At the r2SCAN meta-GGA level, ThNiAs₂ (space group P4/nmm) (remark: the magnetic order is undecided) shows a largest atomic moment of 0.24 μB, a magnetisation of 0.04 T, a size of the spin polarisation at Fermi level of 72 % and a lead of parallel spins over the best other order of 0.0 meV per magnetic atom. At the r2SCAN meta-GGA level, Co₆GaSn (space group P4/mmm) shows a largest atomic moment of 2.15 μB, a magnetisation of 1.149 T, a size of the spin polarisation at Fermi level of 49 % and a lead of parallel spins over the best other order of 72 meV per magnetic atom. At the r2SCAN meta-GGA level, Co2Ru3Ga3 (space group R3m) shows a largest atomic moment of 1.64 μB, a magnetisation of 0.00 T, a size of the spin polarisation at Fermi level of 0.00 % and a lead of parallel spins over the best other order of -56 meV per magnetic atom. At the r2SCAN meta-GGA level, Cu₃ScO₆ (space group Cmmm) shows a largest atomic moment of 0.92 μB, a magnetisation of 0.00 T and a lead of parallel spins over the best other order of -66 meV per magnetic atom. At the r2SCAN meta-GGA level, MnFe₂Sn₃ (space group Cmmm) shows a largest atomic moment of 3.24 μB, a magnetisation of 0.784 T, a size of the spin polarisation at Fermi level of 14 % and a lead of parallel spins over the best other order of 9 meV per magnetic atom. At the revTPSS level, tetragonal spinel magnesium manganese(III) oxide shows a largest atomic moment of 3.14 μB, a magnetisation of 0.00 T and a lead of parallel spins over the best other order of -96 meV per magnetic atom. As measured, MgMn2O4 (phase not stated) has a saturation moment per atom of 0.029 μB (4.2 K, approximate). At the r2SCAN meta-GGA level, MnNi2 (space group Cmmm) (remark: the magnetic order is undecided) shows a largest atomic moment of 3.55 μB, a magnetisation of 1.65 T, a size of the spin polarisation at Fermi level of 47 % and a lead of parallel spins over the best other order of 3 meV per magnetic atom. At the r2SCAN meta-GGA level, Nb₂V (space group I4/mmm) shows a largest atomic moment of 1.22 μB, a magnetisation of 0.00 T, a size of the spin polarisation at Fermi level of 0.00 % and a lead of parallel spins over the best other order of -29 meV per magnetic atom. At the r2SCAN meta-GGA level, Fe5SiB2 (space group I4/mcm) shows a largest atomic moment of 2.57 μB, a magnetisation of 1.664 T, a size of the spin polarisation at Fermi level of 38 % and a lead of parallel spins over the best other order of 32 meV per magnetic atom. Experiment gives it a saturation moment per atom of 1.133 μB (tetragonal Cr5B3 type, ceramic, 5 K, SQUID magnetometry). According to r2SCAN meta-GGA, CaLa2Bi2 (space group Pnma) has a largest atomic moment of 0.29 μB, a magnetisation of 0.12 T, a size of the spin polarisation at Fermi level of 61 % and a lead of parallel spins over the best other order of 5 meV per magnetic atom. According to r2SCAN meta-GGA, Fe₁₃Ge₃ (space group Pm3̄m) has a largest atomic moment of 2.89 μB, a magnetisation of 2.02 T, a size of the spin polarisation at Fermi level of 48 % and a lead of parallel spins over the best other order of 101 meV per magnetic atom.